Calculated properties

PBE0 run on Na2SO4-V finished: εs = 5.8; vs lab value: static permittivity = 7.9 (298 K)
r2SCAN+D3 run on Ba2B10O17 in No. 2 finished: cell volume per atom = 10.6 Å3/atom; vs lab value: volume = 10.64 Å³/atom (296 K, diffraction)
HSEsol run on Ga4SnSe7 in No. 7 finished: unit cell dimension a = 7.559 Å, lattice parameter b = 6.662 Å, unit-cell parameter c = 13.008 Å, angle between the a and c axes = 106.66 deg; vs lab value: a = 7.577, b = 6.666, c = 13.023 Å (293 K, X-ray diffraction, on the paper's own axes)
HISS run on Ba5(BO3)3F in Pnma, on the r2SCAN structure finished: calculated smallest direct gap = 6.48 eV; vs lab value: optical gap = 5.3 eV (orthorhombic, Sr5(BO3)3F type, single crystal, 300 K, optical absorption)
DFT-PBE run on Li in No. 229 finished: unit cell dimension a = 3.435 Å; vs lab value: a = 3.491 Å (bcc, 0 K)
revPBE+D3 run on L21 Cu2NiSn finished: unit cell dimension a = 5.943 Å; vs lab value: a = 5.984 Å (D0_3)
PBE+U run on alpha-Fe2SiO4 (remark: in its own antiferromagnetic order) finished: magnetic moment = 0.00 μ_B/atom
vdW-DF2 run on CsSCN in No. 62 finished: unit cell dimension a = 8.206 Å, lattice parameter b = 6.381 Å, unit-cell parameter c = 8.450 Å; vs lab value: a = 7.978, b = 6.332, c = 8.332 Å (diffraction, on the paper's own axes)